First-principles data

According to HISS, Ba3GeAlSn2 (Imm2, No. 44) has a cell volume per atom of 35 A^3/atom.
At the rev-vdW-DF2 level, SnZnSSe (P3m1, No. 156) (+1% biaxial strain in the (0001) plane) shows a theoretical energy gap of 0.7 eV.
According to HSE06, K2PbF2I4 (I4/mmm, No. 139) has a cell volume per atom of 37 A^3/atom.
According to r2SCAN+rVV10, MoO3 (Cmcm, No. 63) has a theoretical energy gap of 0.3 eV. Experimentally, MoO3 (orthorhombic alpha-MoO3, Pnma) has a band gap of 3.2 eV.
At the SCAN+rVV10 level, In4GaP4Bi (R3m, No. 160) (-1% biaxial strain in the (0001) plane) shows a DOS near EF (about ±0.2 eV) of 0.129 states/eV per atom.
According to SevenNet-l3i5 (machine-learned potential), BiNbO4 (C2/c, No. 15) has a lowest optical-branch frequency at the BZ center (negative for an imaginary mode) of 56.96 cm⁻¹.
According to HSE06, NiVO4 (C2/m, No. 12) (remark: doubtful) has a theoretical energy gap of 1.0 eV.
According to evGW0@r2SCAN, SiGe5O12 (Cm) has a theoretical energy gap of 7.0 eV.
At the LDA level, TaRuCo2 (P4/mmm) (+2.4% uniaxial strain along [100], other dimensions held) shows a theoretical energy gap of 0.0 eV.
At the rMS-RPBEl level, Ge10SiC (Cm, No. 8) shows a DOS near EF (about ±0.4 eV) of 0.088 states/eV per atom.
According to PBEsol, Ni3In (P6_3/mmc, No. 194) (at 8 GPa) has a theoretical energy gap of 0.0 eV. In the lab, Ni3In (P63/mmc) at ambient pressure shows a band gap of 0 eV (a metal, no gap).
According to CAM-B3LYP, Pb3Cl4Br2 (P-3m1, No. 164) has a theoretical energy gap of 6.6 eV.